Pb3HgSTe3 (P3m1) / PET-OMat-S (machine-learned potential) (remark: without LO-TO splitting) / highest-frequency Γ mode without LO–TO splitting: 204 cm^-1
Zr2TaNbS4Se4, sheet / DFT (r2SCAN) (remark: doubtful) / WF: 5.3 eV
NbCrO₄ (Cmmm) / DFT (PBE) / longitudinal acoustic velocity (polycrystalline average): 8.068 km/s / aggregate shear-wave velocity V_S: 4.363 km/s / Debye temperature from elastic constants: 651.9 K
Ca₃PbO₄ (C2/m) / DFT (PBEsol) / minimum optical phonon frequency ω_min at the Γ point (imaginary modes negative): 72.83 cm^-1
Ge3In2O6 (I4/mmm) / DFT (r2SCAN) / density ρ: 5.700 g/cm3 / nearest-neighbor distance averaged over all atoms: 2.008 Å / a-axis lattice constant: 4.092 Å / unit-cell edge length c: 18.91 Å / average Ge-site bond length (first coordination sphere): 2.369 Å
Ta₂Se₅ (P2/m) / PET-MAD-S 1.6 (machine-learned potential) / ΔE_f: -0.5 eV/atom
Ga₄PAs₂Sb (P1), P1 chemical order, 60% hetero-pairs / DFT (PBEsol) (remark: doubtful: the gap is so narrow that the bands may be crossed or inverted) / theoretical VBM–CBM gap: 0.1 eV
beta-InSe, input structure in space group P63/mmc / PBE+D3(BJ) / theoretical VBM–CBM gap: 0.4 eV; vs experimental value: band gap 1.34 eV (12 K, photoluminescence)